- In2 N7 Sc4 Y1 (R3m): GGA-PBEsol atomic volume 12.0 A^3/atom
- SrGeS2 (R-3m): LDA wavenumber of the lowest-lying optical phonon at the Brillouin zone centre (negative if imaginary) 65.60 cm^-1
- Pb4 Se4 Te1 Zn1 (I4/m): PET-OMAD-S (machine-learned potential) Hill shear modulus 11.82 GPa, E_VRH 32.57 GPa, C11 86.18 GPa, C12 35.28 GPa, C13 11.53 GPa, C33 111.7 GPa
- Be1 S2 Zn1 (P3m1), under uniaxial strain of -3% in the [11̄00] direction, other dimensions fixed: HSE06 calculated direct band gap 4.299 eV
- Fe1 P1 Te1 (P2₁/c), at the lattice parameters of FeAsTe: PBEsol+DMFT largest screened d-shell local moment in the paramagnetic phase 0.032 μB, highest instantaneous on-site magnetic moment of the d electrons 1.617 μB
- Al3 B2 Ga2 P7 (R3m): PBEsol0 calculated band gap Eg 2.43 eV
- In2Al3N5 (R3m): r2SCAN+D4 atomic volume 12.3 A^3/atom
- Ba1 Br1 Lu1 O6 (P312), 3 GPa: PBEsol+D3 atomic volume 15.0 A^3/atom
- Ba3 O8 Sr1 (Imm2): r²SCAN atomic volume 19.9 A^3/atom
- diyttrium carbide (Cmcm): PET-OMAD-S (machine-learned potential) total-energy difference E − E_R3̄m 60.64 meV atom⁻¹
- CaAg2In (I4/mmm): GGA-PBEsol density of electronic states g(E) within roughly 0.4 eV on either side of the Fermi level 0.413 states/eV per atom
- B2 Co3 Ho1 (P6/mmm), under uniaxial strain of +3% in the [112̄0] direction, other dimensions fixed: GGA-PBEsol total magnetic moment per atom 0.69 μB per atom [expt.: unstrained B2 Co3 Ho1 (P6/mmm): saturation moment per atom = 1.627 μB (magnetization at 4.2 K up to 7 T)]
- In1 Ni6 Sb1 (P6̄m2): LDA density of electronic states g(E) within roughly 0.2 eV on either side of the Fermi level 0.626 states/eV per atom
- Hf1 Ru3 Zr2 (P4/mmm), under uniaxial strain of -4.5% in the [001] direction, other dimensions fixed: HSE06 wavenumber of the lowest-lying optical phonon at the Brillouin zone centre (negative if imaginary) 88.73 cm^-1
- Hf4 Hg3 Pt4 Zn1 (P1̄): GGA-PBEsol E_f -0.70 eV per atom
- Sc2In2AlN5 (R3m): HSE06 calculated band gap Eg 2.97 eV
- Br1 F3 Pd1 Rb2 (Amm2): GAM E_f -1.96 eV per atom
- CoPt (Pmma): MACE-MPA-0 (machine-learned potential) (remark: not the ground state) atomic volume 13.5 A^3/atom [expt.: CoPt (P4/mmm): volume = 13.34 Å³/atom (diffraction)]
- Cd2 Mg1 O3 S1 Zn1 (Pm), under uniaxial strain of +0.8% in the [010] direction: GGA-PBEsol atomic volume 15.6 A^3/atom
- K1 Se2 Tl1 (I4/mcm): MS-B86bl atomic volume 32.0 A^3/atom
- Sr3In2As4 (C2/m): GGA-PBEsol E_f -0.80 eV per atom
- S1 Te1 Ti1 (P3̄m1), (0001) plane strained biaxially by -4.5%, remaining dimensions unchanged: LDA wavenumber of the lowest-lying optical phonon at the Brillouin zone centre (negative if imaginary) 55.84 cm^-1
- Rb2PdAuF6 (Fm-3m): SevenNet-l3i5 (machine-learned potential) atomic volume 17.5 A^3/atom
- MoW2RuCN (Imm2): r²SCAN atomic volume 12.0 A^3/atom